## Ag₂Cu₃Ru (P3m1, no. 156), (0001)-plane biaxial strain: +2.4%, cell clamped out of plane
DFT (r2SCAN) results
remark: doubtful
net magnetic moment: 0.19 μB/atom

## Ta3Co7NiAl (P3m1)
DFT (PBEsol) results
net magnetic moment: 0.18 μB/atom

## CrO₂Sr (P4/mmm, no. 123), in the SrCuO₂ lattice
PET-OMat-S (machine-learned potential) results
bulk modulus: 127 GPa

## In₂Pd₃Sn₃ (R-3m, no. 166), external pressure of 20 GPa
hybrid DFT (HSE06) results
volume: 17.4 Å³/atom

## NiAu3InBi (P3m1)
PET-OMat-S (machine-learned potential) results
remark: without LO-TO splitting
highest zone-center phonon frequency: 170 cm-1

## AsCu₃S₄ (Pc, no. 7)
DFT (r2SCAN) results
volume: 18.3 Å³/atom
expt.: AsCu3S4 (Pmn21): volume = 18.46 Å³/atom (diffraction)

## CoGe₃Pd₂Zr₃ (Amm2, no. 38)
DFT (PBEsol) results
density of states within about 0.2 eV of the Fermi level: 0.705 states/eV per atom

## Na₃O₄W (I-42m, no. 121)
DFT (PBEsol) results
volume: 15.5 Å³/atom

## Cs2MnF4 (I4/mmm)
SevenNet-0 (machine-learned potential) results
bulk modulus: 30 GPa

## Fe₇O₁₂Sr (Im-3, no. 204)
DFT (PBEsol) results
formation energy: -1.46 eV/atom

## Mn₄Ta₅W (P4/mmm, no. 123), external pressure of 12 GPa
DFT (r2SCAN) results
change in volume: -4.291 %

## O₆ScTiY₂ (R-3, no. 148)
GW (G₀W₀@HSE06) results
onset of strong absorption (10 per μm): 3.157 eV
reflectance at 589 nm: 12.97 %
refractive index at 589 nm: 2.125
extinction coefficient at 589 nm: 0.000
refractive index at 193 nm: 2.244
extinction coefficient at 193 nm: 0.057